First-principles data

crystal  space group  case  method  remark  result  lab value
AgBr₄CuRb  I4̄m2  -  DFT (PBEsol)  -  energy of formation -0.74 eV per atom  -
B₄Mn₃O₁₂Sc  R32  -  PBE+U  -  energy of formation -2.59 eV per atom  -
WC-type CV  -  +1% biaxial strain in the (0001) plane  MACE-MPA-0 (machine-learned potential)  -  lowest optical phonon at the zone centre (negative if imaginary) 455.8 cm⁻¹  -
Ba₂Nb₂O₇  Cmc2₁  -  HSE06@PBE  -  calculated smallest direct gap 4.550 eV  -
α′-Ag₃In  Pm3̄m  +1.5% biaxial strain in the (110) plane  revPBE+D3(BJ)  without LO-TO splitting  top optical phonon 174 cm⁻¹  -
NiSbSe₃  C2/m  at 4.5 GPa  rVV10  -  density of states within about 0.2 eV of the Fermi level 0.580 states/eV per atom  -
C₃N₃NbV₅  P3m1  -  DFT (PBE)  -  density of states within about 0.4 eV of the Fermi level 0.554 states/eV per atom  -
BiSbSe₂Te  R3m  -1.2% biaxial strain in the (0001) plane  DFT (LDA)  -  energy relative to the unstrained cell 2.251 meV/atom; mean in-plane stress, positive in tension -1.083 GPa  -
GaIn₅P₅Sb  P3m1  on the lattice of In5GaAs5Sb  DFT (PBEsol)  -  elastic constant C44 24.27 GPa; Poisson's ratio (Hill average) 0.213; longitudinal speed of sound in a polycrystal 4.154 km/s; transverse speed of sound in a polycrystal 2.507 km/s; elastic Debye temperature 270.8 K  -
C  R3̄m  -1% biaxial strain in the (0001) plane  rev-vdW-DF2  -  volume 8.7 Å³ per atom  unstrained C (Fd-3m): volume = 5.67 Å³/atom (303 K, diffraction)
rock-salt FK  -  -  DFT (PBEsol)  -  density 2.578 g/cm³; mean distance to the nearest neighbour 2.655 Å; lattice constant a 5.309 Å; mean distance from the K site to its 6 nearest neighbours 2.655 Å  density = 2.48 g/cm³ (NaCl type, 293 K), a = 5.33 Å (sodium chloride structure, 298 K)
BGa₂InN₄  P3m1  -  DFT (r2SCAN)  -  calculated band gap 1.19 eV  -
C₂GaV  P3m1  -  DFT (PBE)  -  lattice constant a 3.303 Å; lattice constant c 15.53 Å; density 4.912 g/cm³; mean distance to the nearest neighbour 1.919 Å; shortest distance from C to its first shell of neighbours 1.832 Å; longest distance from C to its first shell of neighbours 2.138 Å  -
ordered PtPdGe₀.₅Si₀.₅  Cm  -1.2% uniaxial strain along [010]  DFT (r2SCAN)  -  density of states within about 0.4 eV of the Fermi level 0.305 states/eV per atom; energy relative to the unstrained cell 0.702 meV/atom; uniaxial stress, positive in tension -1.304 GPa  -
β-CSi  -  +1.5% biaxial strain in the (001) plane  revPBE  -  volume 10.8 Å³ per atom  unstrained CSi (F-43m): volume = 10.35 Å³/atom (diffraction)
AlC₃SiZr₅  R3m  -  SevenNet-l3i5 (machine-learned potential)  -  energy of formation -0.78 eV per atom  -